compound & symmetry & system & lab value & method & result \\
\hline
InMnGaF6 & P312 & -3% biaxial strain in the (0001) plane & - & HSE06 & length of lattice vector a 5.299 angstrom; density 3.910 g cm⁻³; largest F–ligand distance in the first coordination shell 2.103 angstrom \\
MgZnIn$_{4}$O$_{8}$ & F$\bar{4}$3m & -2.25% uniaxial strain along [111] & - & r²SCAN & length of lattice vector a 8.908 angstrom; density 6.364 g cm⁻³; average distance from each atom to its closest neighbor 2.060 angstrom; shortest O–neighbor distance in the first coordination shell 2.000 angstrom; largest O–ligand distance in the first coordination shell 2.182 angstrom; avg. transverse strain ε$_{T}$ 0.663 % \\
ordered PbS$_{0.5}$Se$_{0.5}$ & I4$_{1}$/amd & - & - & HSE06 & length of lattice vector a 6.075 angstrom; c-axis lattice parameter 12.14 angstrom; density 7.790 g cm⁻³; average distance from each atom to its closest neighbor 2.980 angstrom; shortest S–neighbor distance in the first coordination shell 2.960 angstrom; largest S–ligand distance in the first coordination shell 3.039 angstrom \\
BaCaNi$_{2}$Si$_{2}$ & P4mm & - & - & GGA-PBEsol & length of lattice vector a 3.978 angstrom; c-axis lattice parameter 8.335 angstrom; density 4.419 g cm⁻³; average distance from each atom to its closest neighbor 2.568 angstrom \\
3C-SiC & - & - & a = 4.358 Å (β), density 3.217 g/cm³ (β, zincblende, x-ray) & r²SCAN & length of lattice vector a 4.356 angstrom; density 3.221 g cm⁻³; average distance from each atom to its closest neighbor 1.886 angstrom; average distance between Si and its 4 nearest neighbours 1.886 angstrom \\
CsRbHCl & R3m & -0.8% biaxial strain in the (0001) plane & - & HSE06 & length of lattice vector a 4.590 angstrom; c-axis lattice parameter 23.05 angstrom; density 3.018 g cm⁻³; average distance from each atom to its closest neighbor 3.199 angstrom; shortest Rb–neighbor distance in the first coordination shell 3.136 angstrom; largest Rb–ligand distance in the first coordination shell 3.295 angstrom \\
Na$_{2}$AuCoO$_{4}$ & Cm & +1.5% biaxial strain in the (100) plane & - & HSE06 & length of lattice vector a 5.631 angstrom; b lattice parameter 3.729 angstrom; c-axis lattice parameter 11.24 angstrom; density 5.149 g cm⁻³; average distance from each atom to its closest neighbor 1.986 angstrom; shortest Na–neighbor distance in the first coordination shell 2.345 angstrom \\
α-Mg$_{3}$Sb$_{2}$ & - & +1% uniaxial strain along [0001] & unstrained Mg3Sb2 (P-3m1): density 4.09 g/cm³; unstrained Mg3Sb2 (hexagonal, P-3m1): a = 4.582, c = 7.244 Å & r²SCAN & length of lattice vector a 4.559 angstrom; c-axis lattice parameter 7.317 angstrom; density 3.989 g cm⁻³; average distance from each atom to its closest neighbor 2.881 angstrom; shortest Sb–neighbor distance in the first coordination shell 2.821 angstrom; largest Sb–ligand distance in the first coordination shell 3.120 angstrom \\
Ga$_{3}$AlP$_{2}$As$_{2}$ & R3m & +1% biaxial strain in the (11-20) plane & - & r²SCAN & length of lattice vector a 3.959 angstrom; c-axis lattice parameter 38.93 angstrom; density 4.255 g cm⁻³; average distance from each atom to its closest neighbor 2.404 angstrom; shortest Al–neighbor distance in the first coordination shell 2.387 angstrom; largest Al–ligand distance in the first coordination shell 2.441 angstrom \\
MoCo2 & Immm & - & - & r²SCAN & length of lattice vector a 2.595 angstrom; b lattice parameter 3.660 angstrom; c-axis lattice parameter 7.764 angstrom; density 9.629 g cm⁻³; average distance from each atom to its closest neighbor 2.539 angstrom; shortest Co–neighbor distance in the first coordination shell 2.539 angstrom \\
AgSbF$_{6}$ & R$\bar{3}$ & at 6 GPa & AgSbF6 (KSbF6 type, cubic, Ia-3) at ambient pressure: density 4.75 g/cm³ (pycnometry) & GGA-PBEsol & length of lattice vector a 5.051 angstrom; c-axis lattice parameter 14.31 angstrom; density 5.415 g cm⁻³; average distance from each atom to its closest neighbor 1.958 angstrom; shortest F–neighbor distance in the first coordination shell 1.900 angstrom; largest F–ligand distance in the first coordination shell 1.900 angstrom \\
NbAs & I41md & +2% biaxial strain in the (110) plane & unstrained NbAs (tetragonal, I41md): a = 3.454, c = 11.684 Å (powder, 300 K, synchrotron XRD), density 7.93 g/cm³ & r²SCAN & length of lattice vector a 3.477 angstrom; c-axis lattice parameter 12.02 angstrom; density 7.673 g cm⁻³; average distance from each atom to its closest neighbor 2.622 angstrom; shortest As–neighbor distance in the first coordination shell 2.622 angstrom; largest As–ligand distance in the first coordination shell 2.686 angstrom \\